Calculated properties

formula; symmetry; case; measured; method; remark; result
InGe2TaTe8; Cm; -; -; rev-vdW-DF2; -; mean density of states in a window of roughly ±0.4 eV centred on E_F 0.365 states/eV per atom
LaTaO4; P-4m2; with the lattice vectors of LuTaO4; -; DFT-PBEsol; doubtful; calculated band gap E_g 1.44 eV
Li2Cu2NCl; Immm; +1.5% equibiaxial strain in (010); -; SevenNet-l3i5 (machine-learned potential); -; volume per atom 16.3 Å^3/atom
Ga6TeSe2S3; -; sheet, +1.6% uniaxial strain along a shortest lattice vector; -; HSE06@PBE; doubtful; electron affinity χ 3.95 eV
WMoS4; P-3m1; -; WMoS4 (alloy, P63/mmc): band gap 1.4 eV (photoluminescence at ambient conditions); DFT-PBE; -; calculated band gap E_g 0.80 eV
wurtzite CdS; -; pressure: 3 GPa; -; DFT-PBE; -; dilatation ΔV/V -4.880 %
K2IBr; P4/mmm; -; -; SevenNet-0 (machine-learned potential); -; lowest zone-centre optic mode frequency (negative when imaginary) 30.66 cm^-1
CrGeSeTe; R3m; -; -; MACE-MPA-0 (machine-learned potential); -; "Hill-averaged shear modulus G_H 13.50 GPa; polycrystalline Young's modulus (Hill) 36.96 GPa; second-order elastic constant C11 86.43 GPa; second-order elastic constant C12 38.49 GPa; second-order elastic constant C13 34.17 GPa; second-order elastic constant C33 51.84 GPa"
Ag2Ga3; P-3m1; with the lattice vectors of Ni2Ga3; -; DFT-PBEsol; doubtful; mean density of states in a window of roughly ±0.2 eV centred on E_F 0.309 states/eV per atom
GeBi3SbS7; P3m1; -; -; rVV10; -; ΔH_f -0.44 eV per atom
TaNb3O8; Pmmm; +1% equibiaxial strain in (001); -; DFT-r2SCAN; -; "mean density of states in a window of roughly ±0.4 eV centred on E_F 0.449 states/eV per atom; ΔE vs. the undeformed cell 4.100 meV/atom; average in-plane stress (σ_xx + σ_yy)/2 (tensile > 0) 5.609 GPa"
BaCaTi2O6; Pmm2; -; -; DFT-PBE; doubtful; hole eff. mass (directional harmonic avg.) 1.420 m_e
Sn5GeSi10; P2; +1% equibiaxial strain in (100); -; DFT-r2SCAN; -; "longest Sn–neighbour distance in the first coordination sphere 2.731 Å; out-of-plane strain normal to (100) -0.801 %"
zinc blende MgO; -; -; -; rigid-ion Morse (force field); -; relative total energy (R-3m phase taken as zero) 104.7 meV/atom
AgTlTe; Pnma; -0.8% biaxial strain in the (001) plane; -; DFT-PBE; doubtful; hole eff. mass (directional harmonic avg.) 0.522 m_e
MgFeO3; R-3; -2% uniaxial strain along [0001]; -; PET-OMat-S (machine-learned potential); -; "ΔE vs. the undeformed cell 2.236 meV/atom; uniaxial stress σ (positive in tension) -3.422 GPa"
MgCd2HgTe4; Cm; +2.4% uniaxial strain along [001]; -; PBE+D3(BJ); -; average electron effective mass 0.07 m_e
HfSnSe4; P-3m1; with the lattice vectors of HfSnS4; -; DFT-HSE06; -; calculated band gap E_g 0.41 eV
Zn5S4Se; I-4m2; -; -; DFT-PBEsol; -; volume per atom 19.8 Å^3/atom
cubic CsSnBr3; Pm-3m; -; -; HSE06@PBE; -; calculated direct gap E_g,dir 0.888 eV
As2S3; -; nanosheet; -; PBE+D3; -; calculated band gap E_g 1.94 eV
Ge2SSe; -; nanosheet, strained -1.2% along both in-plane axes; -; DFT-PBEsol; -; electron affinity χ 3.38 eV
TaSi3C2Ge2; Pm; at 20 GPa; -; PET-OMAD-S (machine-learned potential); -; volume per atom 11.8 Å^3/atom
inverse Heusler Mn2CoAl; -; +1.6% equibiaxial strain in (001); -; DFT-PBE; doubtful; maximum site-projected spin moment 2.465 μ_B